{"compound": "LaGaGe", "space_group": "I4₁md", "method": "DFT-PBEsol", "formation energy from the elements [eV per atom]": -0.79}
{"compound": "TaSiGe₂", "space_group": "P4̄m2", "method": "DFT-PBE", "D_calc [g/cm³]": 6.120, "mean nearest-neighbour (NN) spacing [Å]": 2.476, "a-axis lattice constant [Å]": 3.962, "c lattice constant [Å]": 6.123, "mean distance between the tantalum site and the 4 closest atoms [Å]": 2.561}
{"compound": "Ba₃ZrNb₂O₉", "space_group": "P3̄m1", "method": "DFT-PBE", "formation energy from the elements [eV per atom]": -2.98}
{"compound": "PtAg", "space_group": "P4/mmm", "method": "DFT-PBE", "formation energy from the elements [eV per atom]": 0.05}
{"compound": "Al₂GaAs₃", "space_group": "I4̄m2", "method": "DFT (LDA)", "D_calc [g/cm³]": 4.311, "mean nearest-neighbour (NN) spacing [Å]": 2.439, "a-axis lattice constant [Å]": 3.986, "c lattice constant [Å]": 16.90, "mean distance between the aluminum site and the 4 closest atoms [Å]": 2.442}
{"compound": "ScSr2TaO6", "space_group": "Pmm2", "method": "DFT-HSE06", "calculated band-gap energy [eV]": 2.81}
{"compound": "IrCo", "space_group": "R3̄m", "system": "-0.75% isotropic strain within the (0001) plane", "method": "SevenNet-l3i5 (machine-learned potential)", "remark": "not the ground state", "atomic volume [A^3/atom]": 12.6}
{"compound": "Cu2ZnO4", "space_group": "I41/amd", "system": "-1% biaxial strain in the (100) plane", "method": "MACE-MPA-0+D3(BJ) (machine-learned potential)", "strain energy [meV/atom]": 1.176, "average in-plane stress (tensile positive) [GPa]": -1.658}
{"compound": "InSbTe₃", "space_group": "R3m", "method": "rVV10", "remark": "doubtful", "density of electronic states g(E) within roughly 0.2 eV on either side of the Fermi level [states/eV per atom]": 0.196}
{"compound": "HfGeO₄", "space_group": "I4₁/a", "method": "DFT-PBE", "atomic volume [A^3/atom]": 10.5, "experimental value": "volume = 10.34 Å³/atom (diffraction)"}
{"compound": "LiInS2", "space_group": "P3m1", "method": "DFT (LDA)", "calculated band-gap energy [eV]": 0.58, "experimental value": "LiInS2 (orthorhombic, Pna21): band gap = 3.57 eV (direct)"}
{"compound": "TiMoN₂", "space_group": "P6̄m2", "system": "lattice fixed to that of HfMoN₂", "method": "WC", "density of electronic states g(E) within roughly 0.2 eV on either side of the Fermi level [states/eV per atom]": 0.702, "mean Fermi speed [10⁵ m/s]": 2.280}
{"compound": "BaBiSe₂Br", "space_group": "I4mm", "method": "PBE+D3(BJ)", "remark": "without LO-TO splitting", "highest optical phonon frequency at Γ [cm-1]": 175}
{"compound": "2H-WSe₂", "system": "uniaxial [11̄00] strain of +2%, laterally clamped", "method": "PBE+D3(BJ)", "calculated band-gap energy [eV]": 0.86, "experimental value": "unstrained WSe2 (2H, P63/mmc): band gap = 1.2 eV (bulk, indirect)"}
{"compound": "PbTiN₂", "space_group": "R3̄m", "method": "PET-OMat-S (machine-learned potential)", "remark": "without LO-TO splitting", "highest optical phonon frequency at Γ [cm-1]": 506}
{"compound": "HfTiSe₄", "space_group": "P2₁/m", "method": "MACE-MPA-0 (machine-learned potential)", "formation energy from the elements [eV per atom]": -1.09}